First-principles data

According to LDA (VWN), the (100) surface of PtPb2 (I4/mcm) (13.9 Å film) (remark: doubtful: it includes the strain energy of another functional's geometry) has a surface energy per unit area of 0.61 J/m^2.
According to r²SCAN, a neutral Al-on-Ag antisite (Al_Ag) in Ti2AgAl3 (P3m1, No. 156) (supercell of 24 atoms) has a mean density of states in a window of roughly ±0.4 eV centred on EF of 0.627 states/eV per atom.
According to HSE, a neutral Cu interstitial in SrAuAs (P63/mmc) (24-atom cell, from the pure elements) (remark: doubtful: it includes the strain energy of another functional's geometry) has a formation energy of 2.09 eV.
According to DFT-LDA, Be substituting for As in Ge2As2Te5 (P-3m1) (1 in 8) (remark: doubtful: it includes the strain energy of another functional's geometry) has a substitution energy E_sub of 0.05 eV.
According to MACE-MPA-0 (machine-learned potential), LaAuO(11-20) (R-3m, No. 166) (8.1 Å thick film) has a surface energy per unit area of 0.68 J/m^2.
At the r²SCAN level, Nb3Co2Rh (Cm) shows a ρ of 9.512 g/cm^3, a mean nearest-neighbor separation of 2.620 Å, a cell length a of 9.462 Å, a b of 5.549 Å, a unit-cell edge length c of 7.246 Å and a β (conventional cell) of 113.5 degrees.
According to GGA-PBEsol, Rh3Sn(100) (I4/mmm, No. 139) (7.9 Å thick film) has a workfunction of 4.79 eV.
According to HSE, a neutral S-site vacancy (V_S) (next to 1 Cr and 2 Ta) in Ta2CrS6 (C2/m, No. 12) (supercell size: 36 atoms, reference: pure elements) (remark: doubtful: it includes the strain energy of another functional's geometry) has a formation energy of 2.37 eV.
According to GGA-PBEsol, the (100) surface of BaY2NiO5 (Immm) (7.5 Å film) (remark: not the ground state; doubtful: the cells may be in different spin or electronic states, so their differences needn't come from the stated change) has a theoretical smallest valence-to-conduction band gap at the same k-point of 1.021 eV. As measured, bulk BaY2NiO5 (Immm) has a band gap of 2.3 eV (photoemission and inverse photoemission).
According to DFT-LDA, the (11-20) surface of Ba4Rh2AuZn (P-6m2) (6.8 Å film) has a workfunction of 1.81 eV.
According to GGA-PBEsol, Zr2Ti2C3N(11-20) (R-3m, No. 166) (6.3 Å thick film) has a mean density of states in a window of roughly ±0.2 eV centred on EF of 0.455 states/eV per atom.
According to r²SCAN+rVV10, KBiSSe (R3m, No. 160) (remark: doubtful) has a hole effective mass mh* harmonically averaged over directions of 1.609 m_e.
At the PBEsol+SOC level, a neutral In-on-Bi antisite in InBiO4 (P2/c) (24-atom cell) shows a total magnetic moment per cell of 2 μ_B, a highest spin moment of any atom of 0.517 μ_B and a maximum magnitude of the site-projected orbital moment of 0.001 μ_B.
At the PBEsol+D3(BJ) level, a Hg-for-Ga substitution (Hg_Ga) (site 3 of 4) in Ga4Al4NP7 (P1, No. 1) (site fraction 1/8) shows a theoretical largest gap near EF of 0.864 eV and a theoretical energy of the lowest unoccupied state relative to the highest occupied state of 0.000 eV.
At the PBEsol+DMFT level, the (001) surface of Co5Ni2 (C2/m) (5.4 Å film) shows a largest lasting magnetic moment of any d shell in the paramagnetic regime of 1.614 μ_B, a maximum instantaneous local moment of a d shell of 1.879 μ_B and a m*/m_band of 3.951.
According to GGA-PBEsol, a Li-for-Mn substitution (Li_Mn) (next to 12 Ni) in Mn2FeCo2Ni7 (P4mm, No. 99) (site fraction 1/8) has a substitution energy E_sub of 0.47 eV.